formula & symmetry & case & lab value & theory & remark & result \\
\hline
Ga$_3$BN$_4$ & Cm & mobile holes (h⁺) & - & r²SCAN+SOC & - & thermoelectric power at 600 K and a carrier density of 1e+18 cm⁻³ 605 uV/K; thermoelectric power at 600 K and a carrier density of 1e+19 cm⁻³ 408 uV/K; thermoelectric power at 600 K and a carrier density of 1e+20 cm⁻³ 222 uV/K; thermoelectric power at 600 K and a carrier density of 1e+21 cm⁻³ 115 uV/K \\
YTe$_3$ & Cmcm & - & - & r²SCAN+rVV10 & - & Y root mean square displacement (1D RMSD) at 298 K 0.094 Å; Te root mean square displacement (1D RMSD) at 298 K 0.099 Å \\
α-rhombohedral B & - & n-type conduction & - & PBEsol on HSE06 bands & The power factor isn't converged with the carriers' mesh of wavevectors & a-axis conductivity mass at 300 K 0.63 m_e; c-axis conductivity mass at 300 K 1.7 m_e \\
Mg2ZnTe3 & Cc & - & - & r²SCAN and r²SCAN+rVV10 & - & highest LO frequency of the IR-active modes 286 cm⁻¹ \\
BaBiO(AsO$_4$) & P$\bar{1}$ & - & - & r2SCAN meta-GGA & - & calculated bandgap 4.00 eV \\
Ti8C5 & R-3m & - & - & r2SCAN meta-GGA & - & energy below which phonons contribute half of the electrical resistivity at 77 K 28 meV \\
Sc$_{11}$Nb$_3$O$_{24}$ & P1 & n-type conduction & - & r²SCAN+SOC & The electrons are so heavy that they may hop rather than move in bands, which the calculation assumes & thermoelectric power at 300 K and a carrier density of 1e+18 cm⁻³ -708 uV/K; thermoelectric power at 300 K and a carrier density of 1e+19 cm⁻³ -510 uV/K; thermoelectric power at 300 K and a carrier density of 1e+20 cm⁻³ -313 uV/K; thermoelectric power at 300 K and a carrier density of 1e+21 cm⁻³ -118 uV/K \\
LuCuW$_2$O$_8$ & P2/c & - & - & HSE06 hybrid DFT & - & electronic contribution to the dielectric constant 5.13; optical refractive index 2.27; birefringence 0.273; reflectance in the transparent region below the gap 0.150; electronic polarizability 19.8 Å³ per formula unit \\
Cu$_2$HgSnS$_4$ & Pmn2$_1$ & - & - & HSE06+SOC & - & n$_i$(600 K) 1.4e+16 cm^-3; n$_i$(900 K) 3.3e+17 cm^-3 \\
Sb2OSeS & C2/m & - & - & r²SCAN+SOC & The undoped crystal's own electrons and holes change the coefficient by 10 μV/K or more up to 10¹⁸ per cm³ at 900 K, and the second set's often at heavier doping and lower temperature too. Those values hang on the gap, and on giving electrons and holes the same relaxation time. r2SCAN usually makes a gap too narrow. HSE06 gives these bands a gap of 1.57 eV & thermoelectric power of the undoped crystal at 600 K with density-of-states scattering -954 uV/K; thermoelectric power of the undoped crystal at 900 K with density-of-states scattering -678 uV/K \\
scheelite-type SrMoO4 & I41/a & - & bulk modulus 71 GPa (scheelite, powder, 300 K, high-pressure x-ray diffraction) & r2SCAN meta-GGA & - & dω/dP of the highest-frequency phonon 3.4 cm-1/GPa; Grueneisen coefficient of the highest-lying vibrational mode 0.27; minimum mode Grüneisen parameter for frequencies at or above 50 cm-1 -0.44; bulk modulus (K) 73 GPa \\
Li$_3$TaO$_4$ & P2/c & for T = 300 K & - & r2SCAN meta-GGA & - & lattice component of thermal conductivity (κ$_l$) 3.5 W m-1 K-1; lattice contribution to thermal conductivity in the isotopically pure limit 3.5 W m-1 K-1; lattice thermal conductivity at a grain size of 100 nm 2.7 W m-1 K-1; phonon thermal diffusivity 1.1 mm²/s; isochoric volumetric heat capacity 3.35 MJ/(m³ K); heat-capacity-weighted anharmonic phonon linewidth as a percentage of frequency 5.0 \\
Sr$_2$NF & Fd$\bar{3}$m & for T = 300 K & - & r2SCAN meta-GGA & - & cubic anharmonic force as a percentage of the harmonic force at classical thermal displacements 17; 4ph percentage of the scattering rate of heat-carrying modes 13; percentage of lattice thermal conductivity from wave-like tunnelling 18 \\
Cs2U2O7 & C2/m & - & - & r2SCAN meta-GGA & - & average vibrational frequency of the cesium atoms 61 cm⁻¹; average vibrational frequency of the uranium atoms 156 cm⁻¹; average vibrational frequency of the oxygen atoms 362 cm⁻¹ \\
ordered AlSb$_{0.5}$P$_{0.5}$ & I$\bar{4}$2d & for T = 300 K & - & r²SCAN+rVV10 & - & lattice component of thermal conductivity (κ$_l$) 32 W m-1 K-1; lattice contribution to thermal conductivity in the isotopically pure limit 32 W m-1 K-1; lattice thermal conductivity at a grain size of 100 nm 8.3 W m-1 K-1; phonon thermal diffusivity 22 mm²/s; isochoric volumetric heat capacity 1.48 MJ/(m³ K); heat-capacity-weighted anharmonic phonon linewidth as a percentage of frequency 0.41 \\
Ba$_4$Mn$_2$O$_7$ & Cmce & for T = 600 K & - & r²SCAN+U & - & frequency at which the normalised accumulated lattice thermal conductivity reaches 50% 49 cm⁻¹; frequency at which the normalised accumulated lattice thermal conductivity reaches 90% 137 cm⁻¹ \\
Rb3Sr2UO6 & C2/m & - & - & r²SCAN+U & - & phonon cutoff frequency 600 cm⁻¹; phonon band center 225 cm⁻¹; T$_D$ derived from the average phonon frequency 431 K; width of the widest forbidden frequency range between phonon bands 74 cm⁻¹; vibrational zero-point energy 41.8 meV atom⁻¹; specific isochoric heat capacity c$_v$ at T = 298 K 0.346 J/(g K) \\
CdZnTeSe & Cc & for T = 300 K & - & r²SCAN+rVV10 & - & lattice component of thermal conductivity (κ$_l$) 4.9 W m-1 K-1; lattice contribution to thermal conductivity in the isotopically pure limit 4.9 W m-1 K-1; lattice thermal conductivity at a grain size of 100 nm 2.4 W m-1 K-1; phonon thermal diffusivity 3.4 mm²/s; isochoric volumetric heat capacity 1.42 MJ/(m³ K); heat-capacity-weighted anharmonic phonon linewidth as a percentage of frequency 1.7 \\
Ti$_2$O(PO$_4$)$_2$ & P$\bar{1}$ & - & - & r2SCAN meta-GGA & without LO-TO splitting & highest phonon wavenumber at q = 0 (without LO–TO splitting) 1204 cm⁻¹ \\
Y2O2(SeO4) & I41/acd & - & - & HSE06 hybrid DFT & - & electronic contribution to the dielectric constant 3.55; optical refractive index 1.88; birefringence 0.003; reflectance in the transparent region below the gap 0.094; electronic polarizability 12.5 Å³ per formula unit \\
SrPdSn$_3$ & I4mm & - & - & PBEsol+SOC & - & transition temperature T$_c$ calculated with μ* set to 0.10 0.38 K; transition temperature T$_c$ calculated with μ* set to 0.16 0.00 K \\
Ag$_4$(SO$_4$)Te & P2$_1$3 & - & - & r2SCAN meta-GGA & - & largest longitudinal piezoelectric stress constant 0.05 C/m2; longitudinal piezoelectric d constant maximised over direction 1.6 pC/N; max. shear d coefficient 2.8 pC/N; hydrostatic piezoelectric strain coefficient (magnitude) 0.0 pC/N; highest longitudinal piezoelectric coefficient g 15.6 mV m/N; max. thickness-mode k² 0.0 % \\
Ag$_2$CdSiSe$_2$S$_2$ & C2 & mobile holes (h⁺) & - & HSE06+SOC & - & thermoelectric power at 900 K and a carrier density of 1e+18 cm⁻³ 723 uV/K; thermoelectric power at 900 K and a carrier density of 1e+19 cm⁻³ 525 uV/K; thermoelectric power at 900 K and a carrier density of 1e+20 cm⁻³ 329 uV/K; thermoelectric power at 900 K and a carrier density of 1e+21 cm⁻³ 152 uV/K \\
BPS4 & I222 & - & - & r²SCAN and r²SCAN+rVV10 & - & highest LO frequency of the IR-active modes 747 cm⁻¹ \\
Pr2O2Se & P-3m1 & at 300 K & - & r2SCAN meta-GGA & - & median mean free path of heat carriers 48 nm; median group speed of heat-conducting phonon modes 2.4 km/s; median heat-carrier lifetime 20 ps \\
Mg$_3$Si$_4$O$_{10}$(O$_2$) & Cc & - & - & r²SCAN and r²SCAN+rVV10 & - & refractive index for light polarized at θ = 9° from z and φ = 0° from x 1.533; refractive index for light polarized at θ = 81° from z and φ = 180° from x 1.571; n$_b$ 1.573 \\
MgZrNi2Sb2 & I-42d & at 600 K & - & r2SCAN meta-GGA & - & median mean free path of heat carriers 22 nm; median group speed of heat-conducting phonon modes 2.9 km/s; median heat-carrier lifetime 6.4 ps \\
ThSe2 & Pnma & at 300 K & - & r²SCAN+rVV10 & - & median mean free path of heat carriers 17 nm; median group speed of heat-conducting phonon modes 1.8 km/s; median heat-carrier lifetime 8.8 ps \\
HfTi$_2$Ni$_4$Sb$_4$ & I$\bar{4}$2m & - & - & r2SCAN meta-GGA & signs depend on the cell's orientation & piezoelectric charge coefficient d14 -3.9 pC/N; piezoelectric charge coefficient d36 -3.1 pC/N \\
TaSb$_3$O$_8$ & Pc & - & - & r2SCAN meta-GGA & signs depend on the cell's orientation & Pockels coefficient r$_{23}$ -4.04 pm/V; Pockels coefficient r$_{13}$ 3.42 pm/V; Pockels coefficient r$_{53}$ 3.35 pm/V; Pockels coefficient r$_{42}$ -2.64 pm/V; Pockels coefficient r$_{51}$ 1.60 pm/V; Pockels coefficient r$_{62}$ 1.15 pm/V \\
Li$_5$NbO$_5$ & C2/c & - & - & r2SCAN meta-GGA & - & total (electronic + ionic) dielectric constant 10.3 \\
Ba$_5$As$_2$OS & Cmc2$_1$ & mobile holes (h⁺) & - & r²SCAN+SOC & The undoped crystal's own electrons and holes change the coefficient by 10 μV/K or more up to 10¹⁸ per cm³ at 900 K, and the second set's often at heavier doping and lower temperature too. Those values hang on the gap, and on giving electrons and holes the same relaxation time. r2SCAN usually makes a gap too narrow. HSE06 gives these bands a gap of 1.12 eV & thermoelectric power at 300 K and a carrier density of 1e+18 cm⁻³ 419 uV/K; thermoelectric power at 300 K and a carrier density of 1e+19 cm⁻³ 227 uV/K; thermoelectric power at 300 K and a carrier density of 1e+20 cm⁻³ 78 uV/K; thermoelectric power at 300 K and a carrier density of 1e+21 cm⁻³ 20 uV/K \\